Calculated properties

formula & symmetry & case & expt. & functional & remark & calculated E$_g$ [eV] \\
\hline
2H-I$_2$Pb & - & (0001) plane strained biaxially by -3.6% & unstrained I2Pb (hexagonal, P-3m1): band gap = 2.32 eV (298 K) & HSE06@PBE & - & 2.84 \\
GaN$_2$Sb & P3m1 & - & - & GGA-PBEsol & doubtful: the gap is so narrow that the bands may be crossed or inverted & 0.02 \\
GeSi2N4 & P21/m & +1.6% uniaxial strain along [010] & - & HSE06@PBE & - & 5.03 \\
ClFNa$_2$ & P4/mmm & - & - & GW (G0W0@PBE) & - & 8.73 \\
LiLaTe2O8 & I-4 & - & - & HSE06@PBE & - & 3.93 \\
BrSe & Aea2 & external pressure of 4 GPa & - & GW (G0W0@PBE) & - & 1.26 \\
Li$_2$Mg$_2$O$_5$Pb$_2$ & P$\bar{3}$m1 & - & - & HSE06@PBE & - & 1.00 \\
Al$_2$BiO$_6$Y & R32 & - & - & HSE06@PBE & - & 3.79 \\
Fe$_5$Y & P6/mmm & - & - & DFT-LDA & - & 0.00 \\
C$_7$GeSi$_8$ & Pm & (001) in-plane biaxial strain of +1%, no out-of-plane cell relaxation & - & GGA-PBE & - & 0.00 \\
ordered Mg$_{0.5}$Cd$_{0.5}$Si$_{0.5}$Ge$_{0.5}$O$_3$ & R3 & (0001) plane strained biaxially by +0.75% & - & revPBE & - & 2.79 \\
GePd$_6$Si$_5$ & Pmm2 & in the unit cell of Ni$_6$GeSi$_5$ & - & AM05 & - & 0.00 \\
PtS & P42/mmc & - & optical gap = 1.4 eV (at an unstated temperature, by diffuse reflectance) & r2SCAN meta-GGA & - & 0.70 \\
ordered RbCl$_{0.6}$Br$_{0.4}$ & Immm & in the unit cell of K$_5$Cl$_3$Br$_2$ & - & HSE06@PBE & - & 6.02 \\
SiTe$_2$ & P$\bar{3}$m1 & in the unit cell of VTe$_2$ & - & r2SCAN meta-GGA & - & 0.00 \\
LiNbO$_3$ & Cc & external pressure of 12 GPa & LiNbO3 (R3c) at ambient pressure: optical gap = 3.78 eV & r2SCAN meta-GGA & - & 3.98 \\